Relaxed structures from a DFT study of Er on Li's site in LiNbO3 (R3c)

They can include metastable forms and reference structures, such as a clean host or a free molecule. Learned potentials proposed many of the starting structures, and made any amorphous part.

A periodic cell (ErLi15Nb16O48, charge +2), relaxed in r2SCAN with forces of up to 0.30 eV/Å left:
80
Lattice="-5.1376 -8.8986 0 -10.2753 0 0 -5.1376 -2.9662 -9.2559" pbc="T T T"
Li -12.822 -7.373 -9.22
Li -7.75 -7.411 -9.221
Li -10.25 -3.002 -9.227
Nb -17.834 -10.347 -8.543
Nb -12.932 -10.273 -8.542
Nb -15.458 -6.067 -8.538
Nb -10.273 -5.929 -8.494
O -9.341 -10.628 -7.782
O -14.8 -4.392 -7.777
O -6.677 -2.781 -7.777
O -11.966 -6.111 -7.651
O -14.554 -10.54 -7.636
O -17.256 -8.816 -7.632
O -12.155 -8.818 -7.637
O -14.423 -7.34 -7.632
O -9.281 -7.307 -7.647
O -6.838 -6.118 -7.642
O -9.58 -4.383 -7.645
O -11.83 -2.857 -7.641
Li -10.244 -8.928 -6.986
Li -12.878 -4.456 -6.986
Li -7.694 -4.412 -6.988
Li -15.408 -8.9 -6.829
Nb -12.838 -7.405 -6.198
Nb -7.712 -7.412 -6.198
Nb -10.275 -2.969 -6.2
Nb -5.135 -2.963 -6.234
O -10.938 -10.302 -5.412
O -8.686 -8.805 -5.363
O -13.563 -5.872 -5.358
O -6.151 -4.317 -5.406
O -13.732 -3.167 -5.404
O -8.583 -3.117 -5.356
O -16.095 -10.334 -5.315
O -13.83 -8.771 -5.317
O -16.317 -7.588 -5.308
O -11.157 -7.571 -5.326
O -8.411 -5.867 -5.333
O -11.261 -4.352 -5.336
Li -12.816 -10.368 -4.651
Li -10.273 -5.93 -4.636
Li -5.158 -5.914 -4.643
Li -12.843 -1.505 -4.642
Nb -10.277 -8.867 -3.955
Nb -12.812 -4.458 -3.956
Nb -7.729 -4.464 -3.956
Nb -15.407 -8.895 -3.895
O -11.928 -9.105 -3.081
O -6.702 -5.774 -3.074
O -4.258 -4.616 -3.072
O -12.197 -2.914 -3.076
O -6.997 -2.9 -3.074
O -4.155 -1.383 -3.07
O -9.569 -7.361 -3.034
O -11.865 -5.826 -3.033
O -9.389 -4.607 -3.035
O -6.772 -9.082 -2.943
O -14.749 -7.396 -2.93
O -9.307 -1.326 -2.932
Li -12.835 -7.464 -2.303
Li -7.661 -7.392 -2.307
Li -5.134 -2.965 -2.333
Li -10.322 -2.941 -2.301
Nb -10.27 -5.929 -1.655
Nb -5.1 -5.783 -1.652
Nb -7.601 -1.59 -1.654
Nb -2.715 -1.518 -1.653
O -13.335 -8.83 -0.774
O -6.23 -7.139 -0.774
O -11.26 -1.826 -0.767
O -8.361 -8.863 -0.701
O -11.228 -7.29 -0.715
O -13.777 -6.123 -0.69
O -8.622 -6.073 -0.705
O -10.975 -4.425 -0.712
O -5.855 -4.334 -0.72
O -3.599 -2.9 -0.724
O -8.695 -2.803 -0.696
O -5.968 -1.665 -0.717
Er -15.406 -8.898 -0.251

A periodic cell (ErLi15Nb16O48, charge +1, atomic moments summing to 0.9 μB), relaxed in r2SCAN with forces of up to 0.22 eV/Å left:
80
Lattice="-5.1376 -8.8986 0 -10.2753 0 0 -5.1376 -2.9662 -9.2559" pbc="T T T"
Li -7.731 -7.414 -9.219
Li -12.824 -7.346 -9.24
Li -10.252 -2.981 -9.234
Nb -17.815 -10.367 -8.568
Nb -15.427 -6.101 -8.599
Nb -12.929 -10.263 -8.541
Nb -10.268 -5.921 -8.495
O -9.353 -10.605 -7.762
O -6.692 -2.777 -7.773
O -9.284 -7.304 -7.651
O -14.826 -4.378 -7.737
O -14.551 -10.532 -7.635
O -17.275 -8.835 -7.596
O -12.143 -8.816 -7.634
O -14.404 -7.35 -7.633
O -11.959 -6.103 -7.648
O -6.827 -6.113 -7.635
O -9.566 -4.383 -7.639
O -11.82 -2.873 -7.634
Li -10.223 -8.943 -7.002
Li -12.894 -4.461 -7
Li -7.663 -4.417 -7.004
Li -15.413 -8.898 -6.837
Nb -5.103 -2.969 -6.256
Nb -12.846 -7.405 -6.2
Nb -7.669 -7.392 -6.245
Nb -10.271 -2.969 -6.198
O -10.947 -10.304 -5.41
O -13.56 -5.863 -5.361
O -6.144 -4.294 -5.379
O -13.714 -3.153 -5.392
O -8.581 -3.105 -5.353
O -16.09 -10.335 -5.313
O -13.822 -8.775 -5.313
O -8.683 -8.757 -5.319
O -16.293 -7.585 -5.312
O -11.166 -7.564 -5.323
O -8.423 -5.867 -5.331
O -11.25 -4.353 -5.326
Li -17.977 -10.387 -4.652
Li -12.801 -10.375 -4.654
Li -5.155 -5.899 -4.652
Li -10.267 -5.94 -4.645
Nb -10.255 -8.897 -4.003
Nb -7.715 -4.494 -3.995
Nb -15.408 -8.884 -3.893
Nb -12.808 -4.454 -3.948
O -11.936 -9.109 -3.072
O -6.691 -5.792 -3.077
O -4.254 -4.613 -3.068
O -12.185 -2.912 -3.07
O -4.156 -1.403 -3.073
O -6.78 -9.073 -2.952
O -9.601 -7.386 -3.001
O -11.872 -5.827 -3.036
O -9.393 -4.599 -3.032
O -7.027 -2.934 -3.022
O -14.73 -7.394 -2.931
O -9.317 -1.319 -2.928
Li -12.811 -7.47 -2.295
Li -7.655 -7.391 -2.309
Li -5.144 -2.976 -2.336
Li -10.309 -2.941 -2.302
Nb -10.227 -5.92 -1.706
Nb -7.568 -1.557 -1.697
Nb -2.72 -1.513 -1.653
Nb -5.099 -5.789 -1.649
O -13.343 -8.802 -0.754
O -6.218 -7.157 -0.774
O -11.273 -1.81 -0.771
O -8.373 -8.858 -0.703
O -11.236 -7.24 -0.678
O -13.784 -6.107 -0.679
O -8.598 -6.067 -0.71
O -10.985 -4.425 -0.705
O -5.852 -4.337 -0.717
O -3.593 -2.899 -0.721
O -8.715 -2.748 -0.668
O -5.959 -1.66 -0.71
Er -15.392 -8.912 -0.218

A periodic cell (ErLi37Nb38O114, charge +2), relaxed in r2SCAN:
190
Lattice="7.7065 10.3818 4.6279 12.8441 -1.4831 -4.6279 -5.1376 11.8649 -4.6279" pbc="T T T"
O 8.322 8.952 -7.789
O 6.159 10.561 -7.789
O 8.634 11.629 -7.789
Li 5.139 8.923 -6.977
Li 10.252 8.887 -6.976
Li 7.727 13.333 -6.976
Nb 10.293 5.934 -6.225
Nb 2.559 10.364 -6.225
Nb 7.705 10.381 -6.239
Nb 10.263 14.847 -6.225
O 12.14 3.089 -5.373
O 9.279 4.578 -5.354
O 6.806 5.754 -5.364
O 4.448 7.466 -5.359
O 9.579 7.482 -5.386
O 1.589 9.001 -5.351
O 6.709 9.019 -5.404
O 11.857 9.019 -5.359
O -0.829 10.188 -5.372
O 4.256 10.208 -5.385
O 9.382 10.201 -5.403
O 1.892 11.92 -5.355
O 7.023 11.925 -5.405
O 12.162 11.917 -5.365
O 4.146 13.474 -5.365
O 9.278 13.454 -5.386
O 11.943 14.647 -5.353
O 6.808 14.66 -5.358
O 9.568 16.368 -5.351
O 11.803 17.868 -5.373
O 11.957 5.776 -5.35
Li 10.267 3.001 -4.623
Li 2.57 7.405 -4.614
Li 7.701 7.419 -4.628
Li 12.851 7.424 -4.614
Li 0.032 11.854 -4.624
Li 5.142 11.867 -4.628
Li 10.273 11.859 -4.628
Li 7.695 16.317 -4.614
Li 12.816 16.291 -4.624
Nb 10.175 0.103 -3.937
Nb 7.717 4.46 -3.927
Nb 12.846 4.461 -3.907
Nb 0.007 8.889 -3.907
Nb 5.131 8.904 -3.928
Nb 10.271 8.891 -3.928
Nb 2.571 13.332 -3.927
Nb 7.713 13.349 -3.928
Nb -2.431 13.382 -3.937
Nb 12.827 13.352 -3.927
Nb 15.371 17.658 -3.937
Nb 10.261 17.794 -3.907
O 5.819 1.547 -3.056
O 13.842 3.083 -3.054
O 6.022 4.28 -3.058
O 3.253 5.982 -3.052
O 6.135 7.548 -3.061
O 11.265 7.54 -3.052
O -1.684 8.715 -3.054
O 3.464 8.719 -3.052
O 8.593 8.721 -3.058
O 13.74 8.725 -3.053
O 5.824 10.441 -3.057
O 10.944 10.438 -3.061
O 8.697 11.98 -3.057
O 13.83 11.975 -3.057
O 6.036 13.157 -3.061
O 16.298 13.164 -3.056
O 3.263 14.889 -3.057
O 8.386 14.884 -3.052
O 0.998 16.432 -3.056
O 6.121 16.436 -3.053
O 10.957 19.344 -3.054
O 8.557 -0.152 -3.04
O 10.961 1.567 -3.041
O 3.547 3.079 -3.042
O 8.697 3.093 -3.049
O 11.168 4.281 -3.038
O 8.39 5.994 -3.048
O 13.53 6.003 -3.049
O 1.001 7.526 -3.049
O 0.691 10.432 -3.038
O 16.108 10.432 -3.042
O -1.556 11.969 -3.042
O 3.564 11.981 -3.048
O 0.896 13.166 -3.049
O 11.161 13.167 -3.049
O -1.842 14.91 -3.039
O 13.521 14.884 -3.049
O 11.256 16.43 -3.038
O 16.4 16.385 -3.039
O 3.459 17.632 -3.043
O 8.584 17.614 -3.05
O 13.71 17.607 -3.042
Li 7.688 1.502 -2.289
Li 5.14 5.95 -2.317
Li 10.273 5.944 -2.312
Li 15.374 5.909 -2.313
Li -0.002 5.976 -2.313
Li 2.579 10.376 -2.312
Li 7.705 10.381 -2.315
Li 12.826 10.376 -2.317
Li 0.025 14.836 -2.289
Li 5.15 14.818 -2.317
Li 10.264 14.824 -2.312
Li 15.403 14.805 -2.289
Li 7.744 19.258 -2.313
Nb 0.033 3.111 -1.679
Nb 17.837 7.373 -1.679
Nb 5.244 20.659 -1.679
Nb 5.169 3 -1.637
Nb 10.279 2.971 -1.604
Nb 2.567 7.417 -1.605
Nb 7.701 7.419 -1.61
Nb 12.841 7.414 -1.605
Nb 0 11.857 -1.604
Nb 5.142 11.866 -1.61
Nb 10.272 11.859 -1.61
Nb 15.367 11.876 -1.637
Nb 2.579 16.269 -1.637
Nb 7.707 16.313 -1.605
Nb 12.835 16.316 -1.604
O 2.057 0.062 -0.791
O 19.466 10.648 -0.791
O 1.591 20.434 -0.789
O 4.18 1.622 -0.727
O 1.634 2.774 -0.716
O 6.82 2.793 -0.738
O 4.442 4.51 -0.746
O 9.577 4.521 -0.732
O 1.57 6.055 -0.733
O 6.708 6.052 -0.746
O 11.845 6.051 -0.741
O 4.243 7.229 -0.744
O 9.376 7.249 -0.729
O 14.519 7.233 -0.732
O 17.327 8.93 -0.718
O 1.885 8.961 -0.742
O 7.018 8.958 -0.726
O 12.167 8.961 -0.746
O 4.155 10.5 -0.73
O 9.281 10.498 -0.725
O 14.421 10.492 -0.746
O 1.693 11.692 -0.731
O 6.815 11.69 -0.724
O 11.952 11.683 -0.745
O 17.054 11.71 -0.725
O 4.454 13.409 -0.746
O 9.582 13.396 -0.73
O 14.72 13.41 -0.74
O 1.574 14.942 -0.739
O 11.845 14.933 -0.732
O 6.704 14.956 -0.745
O 4.251 16.144 -0.745
O 9.384 16.133 -0.74
O 1.881 17.814 -0.727
O 7.025 17.858 -0.733
O 4.151 19.442 -0.717
Li 2.559 4.463 0.011
Li 7.694 4.454 0.001
Li 5.135 8.886 -0.022
Li 10.287 8.903 -0.023
Li 15.404 8.885 0.011
Li 12.844 13.336 0.001
Li 2.577 13.355 0.001
Li 7.695 13.357 -0.023
Li 5.153 17.798 0.011
Nb 5.125 5.916 0.692
Nb 10.253 5.894 0.678
Nb 2.545 10.418 0.678
Nb 7.705 10.381 0.691
Nb 12.862 10.38 0.692
Nb 5.128 14.848 0.692
Nb 10.317 14.831 0.678
O 5.794 7.473 1.547
O 11.178 10.179 1.546
O 6.142 13.49 1.547
O 3.452 5.75 1.582
O 10.989 7.465 1.553
O 3.537 8.996 1.553
O 13.841 9.014 1.583
O 6.065 10.202 1.65
O 8.588 14.681 1.553
O 5.821 16.379 1.583
O 8.678 9.051 1.652
O 8.37 11.888 1.653
Li 7.66 7.424 2.302
Li 10.291 11.821 2.302
Li 5.166 11.898 2.301
Er 7.706 10.381 4.391

A periodic cell (ErLi37Nb38O114, charge +1, atomic moments summing to 0.9 μB), relaxed in r2SCAN with forces of up to 0.12 eV/Å left:
190
Lattice="7.7065 10.3818 4.6279 12.8441 -1.4831 -4.6279 -5.1376 11.8649 -4.6279" pbc="T T T"
O 6.149 10.576 -7.776
O 8.638 11.648 -7.772
O 8.283 8.979 -7.734
Li 5.16 8.915 -6.989
Li 10.234 8.885 -6.986
Li 7.732 13.319 -6.979
Nb 10.3 5.933 -6.225
Nb 2.569 10.354 -6.23
Nb 7.722 10.36 -6.236
Nb 10.268 14.838 -6.229
O 12.148 3.083 -5.376
O 6.827 5.755 -5.362
O 11.97 5.775 -5.351
O 9.587 7.482 -5.384
O 1.599 8.994 -5.351
O 6.708 9.024 -5.376
O 11.868 9.01 -5.356
O -0.815 10.19 -5.366
O 4.261 10.209 -5.381
O 9.398 10.201 -5.389
O 1.893 11.908 -5.36
O 7.027 11.929 -5.41
O 12.156 11.907 -5.37
O 4.154 13.457 -5.367
O 9.284 13.451 -5.385
O 6.81 14.663 -5.354
O 9.568 16.364 -5.353
O 11.8 17.87 -5.378
O 9.296 4.574 -5.346
O 4.44 7.475 -5.34
O 11.944 14.652 -5.35
Li 10.277 3.002 -4.627
Li 2.571 7.402 -4.611
Li 7.707 7.422 -4.626
Li 12.857 7.417 -4.613
Li 0.046 11.849 -4.623
Li 5.157 11.86 -4.632
Li 10.28 11.86 -4.623
Li 7.701 16.311 -4.616
Li 12.816 16.299 -4.609
Nb 15.413 17.629 -3.981
Nb 10.182 0.101 -3.945
Nb 7.728 4.462 -3.925
Nb 12.848 4.456 -3.912
Nb 0.011 8.888 -3.908
Nb 5.128 8.898 -3.925
Nb 10.281 8.886 -3.925
Nb 2.577 13.319 -3.932
Nb 7.713 13.339 -3.937
Nb -2.439 13.375 -3.943
Nb 12.85 13.355 -3.935
Nb 10.264 17.785 -3.912
O 5.828 1.553 -3.056
O 10.964 1.571 -3.054
O 8.699 3.086 -3.053
O 13.84 3.082 -3.055
O 6.032 4.287 -3.058
O 3.256 5.989 -3.052
O 1.008 7.523 -3.05
O 6.141 7.545 -3.055
O -1.676 8.72 -3.052
O 8.601 8.722 -3.056
O 13.742 8.723 -3.055
O 5.827 10.439 -3.054
O 10.957 10.431 -3.058
O 8.702 11.972 -3.062
O 13.841 11.963 -3.058
O 0.901 13.157 -3.055
O 6.037 13.152 -3.061
O 11.17 13.156 -3.059
O 16.303 13.166 -3.057
O 3.271 14.866 -3.055
O 8.396 14.872 -3.053
O 0.995 16.422 -3.064
O 6.137 16.415 -3.066
O 8.582 17.615 -3.053
O 10.962 19.341 -3.06
O 8.566 -0.152 -3.042
O 3.56 3.079 -3.047
O 11.172 4.283 -3.036
O 8.402 5.996 -3.045
O 13.531 5.999 -3.046
O 11.27 7.53 -3.049
O 3.461 8.724 -3.042
O 0.701 10.427 -3.038
O 16.119 10.429 -3.046
O -1.554 11.966 -3.043
O 3.569 11.969 -3.05
O -1.843 14.915 -3.039
O 13.529 14.868 -3.035
O 11.249 16.425 -3.041
O 16.427 16.374 -3.031
O 3.451 17.616 -3.038
O 13.704 17.598 -3.032
Li 7.693 1.497 -2.288
Li 10.28 5.94 -2.308
Li 15.37 5.902 -2.315
Li 0.012 5.975 -2.321
Li 5.144 5.953 -2.316
Li 2.582 10.373 -2.312
Li 7.709 10.379 -2.321
Li 12.831 10.372 -2.316
Li 0.026 14.829 -2.291
Li 5.159 14.811 -2.318
Li 10.28 14.818 -2.318
Li 15.415 14.807 -2.284
Li 7.745 19.25 -2.312
Nb 0.051 3.11 -1.689
Nb 17.841 7.371 -1.685
Nb 2.587 16.271 -1.654
Nb 5.27 20.696 -1.694
Nb 5.178 2.997 -1.639
Nb 10.281 2.961 -1.61
Nb 2.57 7.416 -1.603
Nb 7.709 7.418 -1.607
Nb 12.851 7.411 -1.607
Nb -0.003 11.856 -1.608
Nb 5.146 11.861 -1.613
Nb 10.278 11.863 -1.618
Nb 15.373 11.878 -1.643
Nb 7.709 16.308 -1.613
Nb 12.874 16.362 -1.631
O 2.047 0.113 -0.773
O 19.489 10.636 -0.787
O 6.707 14.949 -0.751
O 1.578 20.429 -0.791
O 4.199 1.628 -0.713
O 1.648 2.794 -0.721
O 6.834 2.789 -0.746
O 4.45 4.515 -0.75
O 9.56 4.501 -0.734
O 1.577 6.051 -0.735
O 6.718 6.053 -0.745
O 11.848 6.057 -0.732
O 4.25 7.232 -0.749
O 9.385 7.247 -0.725
O 14.526 7.235 -0.739
O 17.332 8.929 -0.725
O 1.885 8.96 -0.742
O 7.021 8.959 -0.73
O 12.167 8.957 -0.74
O 4.162 10.495 -0.73
O 9.288 10.496 -0.731
O 14.433 10.488 -0.745
O 1.698 11.69 -0.732
O 6.824 11.693 -0.731
O 11.959 11.684 -0.748
O 17.065 11.71 -0.733
O 4.459 13.404 -0.747
O 9.586 13.393 -0.737
O 14.73 13.411 -0.746
O 1.562 14.925 -0.747
O 11.845 14.95 -0.738
O 4.254 16.144 -0.741
O 9.383 16.132 -0.745
O 1.862 17.79 -0.713
O 7.031 17.851 -0.732
O 4.122 19.509 -0.669
Li 7.691 4.445 0.001
Li 2.568 4.468 0.015
Li 5.139 8.879 -0.032
Li 10.297 8.901 -0.033
Li 15.409 8.876 0.011
Li 12.852 13.348 -0.015
Li 2.581 13.362 -0.012
Li 7.699 13.366 -0.034
Li 5.162 17.813 -0.001
Nb 5.127 5.914 0.692
Nb 10.259 5.876 0.669
Nb 2.549 10.421 0.674
Nb 7.711 10.386 0.69
Nb 12.873 10.382 0.683
Nb 10.352 14.837 0.655
Nb 5.137 14.852 0.689
O 5.802 7.472 1.541
O 11.183 10.187 1.549
O 6.146 13.491 1.544
O 8.606 14.67 1.549
O 3.454 5.755 1.579
O 10.946 7.418 1.625
O 3.54 8.994 1.55
O 13.843 9.012 1.58
O 6.068 10.204 1.64
O 8.378 11.896 1.639
O 5.836 16.375 1.584
O 8.683 9.063 1.654
Li 7.676 7.418 2.298
Li 10.301 11.832 2.301
Li 5.176 11.901 2.298
Er 7.716 10.354 4.426

A periodic cell (ErLi15Nb16O48, charge +2), relaxed in HSE06 with forces of up to 0.15 eV/Å left:
80
Lattice="-5.1376 -8.8986 0 -10.2753 0 0 -5.1376 -2.9662 -9.2559" pbc="T T T"
Li -10.253 -3.001 -9.252
Li -12.819 -7.373 -9.246
Li -7.749 -7.408 -9.248
Nb -17.845 -10.35 -8.539
Nb -12.927 -10.279 -8.538
Nb -15.454 -6.056 -8.536
Nb -10.273 -5.929 -8.49
O -9.308 -10.659 -7.779
O -14.842 -4.406 -7.776
O -6.667 -2.738 -7.775
O -14.505 -10.573 -7.633
O -17.308 -8.845 -7.628
O -12.214 -8.837 -7.631
O -14.421 -7.28 -7.629
O -9.272 -7.253 -7.639
O -6.792 -6.161 -7.636
O -11.923 -6.146 -7.643
O -9.63 -4.404 -7.638
O -11.817 -2.797 -7.635
Li -10.249 -8.926 -7.008
Li -12.873 -4.453 -7.009
Li -7.692 -4.417 -7.01
Li -15.407 -8.9 -6.856
Nb -12.841 -7.407 -6.192
Nb -7.709 -7.412 -6.192
Nb -10.275 -2.966 -6.194
Nb -5.136 -2.963 -6.237
O -10.885 -10.327 -5.404
O -8.697 -8.747 -5.352
O -6.159 -4.262 -5.399
O -13.779 -3.2 -5.394
O -16.045 -10.351 -5.309
O -13.841 -8.72 -5.31
O -16.358 -7.622 -5.3
O -11.201 -7.608 -5.314
O -13.507 -5.892 -5.348
O -8.357 -5.887 -5.323
O -11.273 -4.294 -5.325
O -8.629 -3.155 -5.343
Li -12.811 -10.369 -4.678
Li -10.273 -5.929 -4.662
Li -5.158 -5.908 -4.671
Li -12.846 -1.506 -4.669
Nb -15.409 -8.895 -3.886
Nb -10.273 -8.868 -3.945
Nb -12.815 -4.459 -3.946
Nb -7.728 -4.46 -3.947
O -11.883 -9.141 -3.076
O -6.694 -5.72 -3.07
O -4.221 -4.659 -3.055
O -12.246 -2.935 -3.071
O -7.052 -2.913 -3.055
O -4.136 -1.329 -3.053
O -9.626 -7.38 -3.023
O -11.852 -5.767 -3.023
O -9.344 -4.65 -3.026
O -6.732 -9.114 -2.938
O -14.795 -7.416 -2.926
O -9.298 -1.276 -2.928
Li -5.133 -2.965 -2.361
Li -12.834 -7.464 -2.33
Li -7.661 -7.391 -2.333
Li -10.319 -2.941 -2.329
Nb -10.272 -5.927 -1.64
Nb -5.104 -5.789 -1.647
Nb -7.603 -1.581 -1.649
Nb -2.707 -1.518 -1.646
O -13.305 -8.844 -0.772
O -6.236 -7.107 -0.771
O -11.285 -1.844 -0.763
O -8.313 -8.889 -0.703
O -11.25 -7.233 -0.706
O -13.825 -6.153 -0.69
O -8.662 -6.118 -0.696
O -10.916 -4.435 -0.705
O -5.8 -4.356 -0.716
O -3.608 -2.842 -0.719
O -8.696 -2.747 -0.699
O -6.015 -1.702 -0.711
Er -15.407 -8.897 -0.284

A periodic cell (ErLi15Nb16O48, charge +1, net moment 1 μB), relaxed in HSE06 with forces of up to 0.14 eV/Å left:
80
Lattice="-5.1376 -8.8986 0 -10.2753 0 0 -5.1376 -2.9662 -9.2559" pbc="T T T"
Li -7.725 -7.409 -9.247
Nb -17.819 -10.367 -8.565
Nb -15.427 -6.09 -8.596
Nb -12.923 -10.27 -8.54
Nb -10.27 -5.922 -8.493
O -9.317 -10.639 -7.763
O -6.683 -2.736 -7.773
O -14.873 -4.388 -7.727
O -14.501 -10.565 -7.631
O -17.329 -8.86 -7.59
O -12.2 -8.836 -7.628
O -14.397 -7.285 -7.629
O -9.278 -7.252 -7.645
O -6.786 -6.163 -7.622
O -11.918 -6.137 -7.642
O -9.616 -4.404 -7.634
O -11.808 -2.814 -7.626
Li -10.227 -8.942 -7.026
Li -12.89 -4.458 -7.024
Li -7.662 -4.425 -7.028
Li -15.412 -8.896 -6.866
Nb -5.104 -2.971 -6.26
Nb -12.846 -7.406 -6.196
Nb -7.669 -7.392 -6.241
Nb -10.272 -2.965 -6.194
O -10.89 -10.327 -5.402
O -13.506 -5.885 -5.351
O -6.151 -4.235 -5.371
O -13.762 -3.188 -5.382
O -16.043 -10.351 -5.308
O -13.834 -8.723 -5.308
O -8.702 -8.698 -5.309
O -16.337 -7.62 -5.303
O -11.21 -7.601 -5.311
O -8.363 -5.885 -5.319
O -11.261 -4.297 -5.316
O -8.626 -3.142 -5.342
Li -17.98 -10.385 -4.68
Li -12.795 -10.374 -4.685
Li -10.263 -5.939 -4.673
Li -5.155 -5.895 -4.679
Nb -10.25 -8.893 -3.991
Nb -7.715 -4.491 -3.986
Nb -15.409 -8.884 -3.886
Nb -12.811 -4.454 -3.942
O -11.891 -9.151 -3.067
O -6.682 -5.738 -3.071
O -4.218 -4.655 -3.052
O -12.233 -2.934 -3.065
O -4.136 -1.349 -3.056
O -6.741 -9.105 -2.951
O -9.661 -7.41 -2.991
O -11.861 -5.768 -3.028
O -9.348 -4.651 -3.02
O -7.088 -2.941 -2.997
O -14.778 -7.412 -2.93
O -9.308 -1.269 -2.926
Li -5.146 -2.975 -2.365
Li -12.807 -7.471 -2.322
Li -7.657 -7.392 -2.336
Li -10.302 -2.944 -2.328
Nb -10.227 -5.916 -1.695
Nb -7.571 -1.557 -1.691
Nb -5.103 -5.795 -1.643
Nb -2.71 -1.513 -1.648
O -13.307 -8.816 -0.754
O -6.221 -7.126 -0.77
O -11.299 -1.827 -0.765
O -8.328 -8.887 -0.707
O -11.265 -7.185 -0.657
O -13.831 -6.132 -0.684
O -8.637 -6.116 -0.698
O -10.917 -4.427 -0.687
O -5.801 -4.357 -0.716
O -3.606 -2.842 -0.719
O -8.722 -2.687 -0.666
O -6.008 -1.695 -0.703
Er -15.384 -8.91 -0.247
Li -7.685 -4.38 -0.011
Li -5.118 -0.012 -0.003

A periodic cell (ErLi15Nb16O48, charge +1, net moment 1 μB), relaxed in HSE06 with forces of up to 0.14 eV/Å left:
80
Lattice="-5.1376 -8.8986 0 -10.2753 0 0 -5.1376 -2.9662 -9.2559" pbc="T T T"
Li -10.252 -3 -9.25
Li -12.819 -7.352 -9.223
Li -7.753 -7.393 -9.245
Nb -17.86 -10.351 -8.543
Nb -12.936 -10.287 -8.543
Nb -15.472 -6.039 -8.541
Nb -10.195 -5.928 -8.537
O -9.32 -10.657 -7.781
O -14.829 -4.403 -7.761
O -6.676 -2.753 -7.778
O -14.406 -7.282 -7.652
O -11.904 -6.169 -7.659
O -14.51 -10.567 -7.626
O -17.31 -8.858 -7.622
O -12.205 -8.857 -7.639
O -9.266 -7.275 -7.608
O -6.785 -6.169 -7.604
O -9.636 -4.392 -7.623
O -11.825 -2.796 -7.634
Li -10.262 -8.919 -6.999
Li -12.855 -4.475 -7.037
Li -7.694 -4.422 -7.009
Li -15.391 -8.879 -6.859
Nb -12.824 -7.376 -6.236
Nb -7.725 -7.417 -6.191
Nb -10.277 -2.966 -6.197
Nb -5.135 -2.964 -6.246
O -10.903 -10.326 -5.42
O -13.503 -5.876 -5.357
O -6.157 -4.263 -5.4
O -13.783 -3.189 -5.392
O -16.049 -10.351 -5.308
O -8.695 -8.757 -5.344
O -13.832 -8.703 -5.339
O -16.362 -7.625 -5.297
O -11.2 -7.603 -5.333
O -8.359 -5.888 -5.314
O -11.272 -4.29 -5.321
O -8.631 -3.153 -5.337
Li -12.823 -10.344 -4.685
Li -10.278 -5.94 -4.672
Li -5.156 -5.907 -4.683
Li -12.853 -1.505 -4.664
Nb -15.387 -8.881 -3.909
Nb -10.291 -8.882 -3.949
Nb -12.82 -4.455 -3.946
Nb -7.727 -4.455 -3.942
O -11.921 -9.127 -3.082
O -6.696 -5.728 -3.075
O -4.223 -4.649 -3.054
O -12.245 -2.928 -3.079
O -7.034 -2.921 -3.054
O -4.178 -1.331 -3.094
O -9.634 -7.384 -3.023
O -11.856 -5.762 -3.024
O -9.341 -4.647 -3.019
O -9.283 -1.29 -2.953
O -6.678 -9.092 -2.911
O -14.775 -7.398 -2.944
Li -12.836 -7.47 -2.345
Li -7.666 -7.394 -2.334
Li -10.323 -2.925 -2.311
Li -5.104 -2.95 -2.323
Nb -7.603 -1.58 -1.657
Nb -2.702 -1.469 -1.679
Nb -10.271 -5.938 -1.64
Nb -5.105 -5.792 -1.647
O -13.324 -8.845 -0.771
O -6.233 -7.114 -0.777
O -8.333 -8.855 -0.695
O -11.257 -7.246 -0.709
O -13.821 -6.145 -0.689
O -8.659 -6.116 -0.699
O -10.919 -4.47 -0.688
O -5.821 -4.375 -0.723
O -8.678 -2.756 -0.704
O -11.237 -1.911 -0.713
O -6.018 -1.686 -0.714
O -3.637 -2.88 -0.641
Er -15.433 -8.926 -0.301

A periodic cell (ErLi15Nb16O48, charge +2), relaxed in DD-RSH-CAM with forces of up to 0.23 eV/Å left:
80
Lattice="-5.1376 -8.8986 0 -10.2753 0 0 -5.1376 -2.9662 -9.2559" pbc="T T T"
Li -12.816 -7.373 -9.252
Li -7.751 -7.406 -9.253
Nb -17.848 -10.352 -8.539
Nb -12.925 -10.278 -8.537
Nb -15.455 -6.054 -8.536
Nb -10.273 -5.929 -8.489
O -9.291 -10.673 -7.774
O -14.864 -4.414 -7.772
O -6.663 -2.715 -7.772
O -14.489 -10.591 -7.629
O -17.332 -8.851 -7.624
O -12.237 -8.838 -7.629
O -14.413 -7.256 -7.624
O -9.263 -7.231 -7.636
O -11.908 -6.164 -7.639
O -6.779 -6.181 -7.634
O -9.654 -4.407 -7.635
O -11.806 -2.777 -7.633
Li -10.25 -8.921 -7.014
Li -12.869 -4.454 -7.015
Li -7.695 -4.419 -7.016
Li -15.407 -8.899 -6.864
Nb -12.84 -7.409 -6.192
Nb -7.709 -7.41 -6.192
Nb -10.276 -2.967 -6.194
Nb -5.136 -2.963 -6.245
O -10.863 -10.331 -5.402
O -6.167 -4.24 -5.398
O -13.794 -3.219 -5.393
O -16.024 -10.355 -5.309
O -13.848 -8.7 -5.311
O -8.706 -8.724 -5.345
O -16.371 -7.639 -5.301
O -11.215 -7.626 -5.313
O -13.483 -5.896 -5.342
O -8.335 -5.891 -5.321
O -11.28 -4.273 -5.323
O -8.644 -3.173 -5.338
Li -12.81 -10.369 -4.687
Li -10.273 -5.929 -4.673
Li -5.159 -5.906 -4.681
Li -12.847 -1.508 -4.679
Nb -15.408 -8.895 -3.887
Nb -10.276 -8.866 -3.945
Nb -12.813 -4.458 -3.945
Nb -7.728 -4.462 -3.947
O -11.871 -9.16 -3.075
O -6.684 -5.7 -3.069
O -4.206 -4.675 -3.053
O -12.269 -2.936 -3.07
O -7.074 -2.919 -3.053
O -4.129 -1.308 -3.051
O -9.651 -7.383 -3.02
O -11.842 -5.744 -3.021
O -9.329 -4.671 -3.023
O -6.719 -9.126 -2.937
O -14.814 -7.421 -2.926
O -9.294 -1.258 -2.927
Li -5.134 -2.965 -2.368
Li -12.836 -7.467 -2.336
Li -7.658 -7.391 -2.339
Li -10.32 -2.938 -2.335
Nb -10.272 -5.927 -1.64
Nb -5.1 -5.789 -1.643
Nb -7.605 -1.583 -1.645
Nb -2.709 -1.517 -1.643
O -13.285 -8.848 -0.772
O -6.244 -7.087 -0.771
O -11.298 -1.859 -0.763
O -8.293 -8.891 -0.7
O -11.262 -7.209 -0.707
O -13.837 -6.169 -0.689
O -8.677 -6.141 -0.697
O -10.889 -4.436 -0.705
O -5.777 -4.36 -0.711
O -3.615 -2.821 -0.714
O -8.705 -2.73 -0.697
O -6.029 -1.719 -0.706
Er -15.405 -8.896 -0.286
Li -5.117 -0.037 -0.001
